Calculated properties

Task: estimate the r2SCAN+rVV10 result for RbMgAuS2 in Cmme.
Answer: mh* (∥ a) 0.22 m_e, effective mass of holes in the c direction 1.4 m_e and effective hole mass parallel to b 37 m_e

Task: estimate the r²SCAN result for tetragonal RhSn4 in I41/acd (remark: metallic, and in good metals electrons carry most of the heat).
Answer: bulk/shear modulus ratio 2.06, longitudinal speed of sound 3.84 km s⁻¹, transverse sound velocity 2.09 km s⁻¹, average sound speed v_avg 2.33 km s⁻¹, Debye temperature (ΘD) 243 K and minimal lattice thermal conductivity (k_min) 0.55 W m-1 K-1
Experimentally, RhSn4 (P3121) has a Debye temperature of 270 K (single crystal, calorimetric, low-temperature specific heat).

Task: estimate the r²SCAN result for tetragonal NdRu2Si2 in I4/mmm.
Answer: heat of formation -0.95 eV atom⁻¹

Q: What does r2SCAN+rVV10 give for Mn(SeO4)2 in C2/m?
A: The nearest-neighbour bond length d(Se–O) is 1.58 Å and the nearest-neighbour bond length d(Mn–O) is 1.90 Å.

Q: What does r²SCAN give for monoclinic Y4Pd2InGe4 in C2/m?
A: The Pd-site Vzz is 1.70 ×10²¹ V/m², the Pd quadrupolar asymmetry parameter ηQ is 0.25, the Pd quadrupolar coupling magnitude is 27.2 MHz, the frequency of the uppermost Pd NQR line is 8.05 MHz, the In-site Vzz is -6.71 ×10²¹ V/m² and the In quadrupolar asymmetry parameter ηQ is 0.49.

Task: estimate the r²SCAN result for triclinic Ni8Rh6Pt in P-1.
Answer: total magnetic moment per atom 0.86 μB per atom

Q: What does r2SCAN shifted to the HSE06 gap + spin-orbit coupling give for orthorhombic LiAt·H2O in Pmma?
A: The RI at 589 nm (along a) is 2.01, the index of refraction for b-polarized light (589 nm) is 2.05 and the refractive index along the c axis at 589 nm is 2.11.

Task: estimate the r²SCAN result for cubic URu2Zn20 in Fd-3m.
Answer: computed electronic band gap 0.00 eV
When it is measured, the band gap is 0 eV (a metal, no gap).

Task: estimate the r²SCAN result for orthorhombic RhPtZnGa in Pmmm.
Answer: unscreened Drude plasma frequency ħω_p 5.06 eV, lowest of the three principal unscreened plasma energies 4.14 eV, lowest-energy plasmon 17.91 eV, localized surface plasmon resonance quality factor −ε1/ε2 at 633 nm 0.13, solar absorptance of an opaque sample 41 % and light transmittance τv of a 10 nm layer 29 %

Task: estimate the r²SCAN result for monoclinic Co2Ni4Zn in C2/m.
Answer: magnetization 0.89 T and spin polarization of the density of states at the Fermi level -61 %

Task: estimate the r²SCAN result for trigonal NbV8Mo3 in P3m1.
Answer: unscreened plasma frequency 3.16 eV, rms electron group velocity at EF 3.00 ×10⁵ m/s, product of resistivity and mean free path 15.6 ×10⁻¹⁶ Ω m², lowest free-carrier plasma energy 2.54 eV, max. plasma freq. 3.44 eV and best-axis ρλ 13.8 ×10⁻¹⁶ Ω m²

Task: estimate the r²SCAN result for Ca8AgSn2 in C2/m.
Answer: mean Ca Bader volume 19.8 Å3, mean Ag Bader volume 71.6 Å3 and mean Sn Bader volume 64.1 Å3

Q: What does r2SCAN+rVV10 give for Ag3HBr4 in P21?
A: The convex hull distance ΔE_hull is 58 meV/atom, the cohesive energy is 2.56 eV atom⁻¹ and the density is 5.52 g/cm³.

Q: What does r2SCAN+rVV10 give for MnSnS3 in Pnma?
A: The heat of formation is -0.66 eV atom⁻¹.

Q: What does r²SCAN give for tetragonal EuZn2Si2 in I4/mmm?
A: The volume is 18.2 Å3/atom.

Q: What does r²SCAN give for CaCoGa4 in Pmma?
A: The real relative permittivity (n² − k²) at 633 nm is 4.1 and the imaginary part of the dielectric function at 633 nm is 35.

Task: estimate the r2SCAN+rVV10 shifted to the HSE06 gap result for triclinic C10H14Br2Ru in P-1.
Answer: long-wavelength limit of the optical refractive index n∞ 1.86, ion-clamped dielectric constant 3.47, RI at 589 nm 1.92, long-wavelength Δn 0.096, 589 nm birefringence 0.119 and Abbe number Vd 21

Q: What does r²SCAN give for Pd2Pt6Ga in P42/mnm?
A: The computed SOC-corrected band gap is 0.00 eV.

Task: estimate the r²SCAN result for tetragonal RhPt4Zn5 in P4/mmm.
Answer: worst-axis ρ0λ 23.6 ×10⁻¹⁶ Ω m²

Task: estimate the r²SCAN result for rhombohedral WPd2Au in R-3m.
Answer: real relative permittivity (n² − k²) at 633 nm -8.0 and imaginary part of the dielectric function at 633 nm 21

Task: estimate the r2SCAN+U result for tetragonal CsW2O6 in I41/amd.
Answer: Bader partial charge averaged over Cs sites 0.92 e, Bader partial charge averaged over W sites 3.10 e and Bader partial charge averaged over O sites -1.19 e

Q: What does r²SCAN give for tetragonal La2Pd3ZnSi4 in P-4m2?
A: The heat of formation is -0.86 eV atom⁻¹.

Q: What does r²SCAN give for Rb2NpNbO6 in Fm-3m?
A: The total magnetic moment per atom is 0.00 μB per atom.

Q: What does r²SCAN give for tetragonal CaTa2O6 in P42/mnm?
A: The conduction-band density-of-states effective mass is 3.0 m_e, the CB effective density of states at room temperature is 1.3e+20 per cm³, the ΔE to next CB is 0.43 eV, the valence-band hole effective mass is 2.4 m_e, the hole density-of-states effective mass is 2.5 m_e and the hole effective density of states (Nv) at room temperature is 9.7e+19 per cm³.